Calculated properties

Compound	Space group	System	Method	Remark	Average volume per atom [Å³/atom]	measured
ordered Ba0.5Sr0.5TiO3	Fm-3m	uniaxial strain ∥ [111]: +1.5%	CHGNet 0.3.0 (machine-learned potential)	-	13	-
ordered Mo0.25W0.75Te2	Pm	uniaxial strain ∥ [100]: -3.6%	PBE+D3(BJ)	doubtful: the cells may differ in a second way, such as a distortion that only some of them made, so their differences needn't come from the stated change	24	-
BiIn3O6	R3	+2.4% (11-20) biaxial strain	PBE	-	14	-
ordered Hf0.375Ti0.625Si	Pmm2	pressure: 5 GPa	SevenNet-0 (machine-learned potential)	doubtful: it relaxed to a cell whose proportions differ from the given one's by over 8%	15	-
antifluorite Na2S	-	-1.6% (001) biaxial strain	r²SCAN	-	22	unstrained Na2S (Fm-3m): volume 23.39 Å³/atom (diffraction)
Na3V6N11	P4bm	+2.4% (100) biaxial strain	PBEsol	-	14	-
ordered HfSi0.875Ge0.125	C2/m	-	PBEsol	-	17	-
Li2MoF6	P42/mnm	-	PBE	-	12	volume 11.21 Å³/atom (diffraction)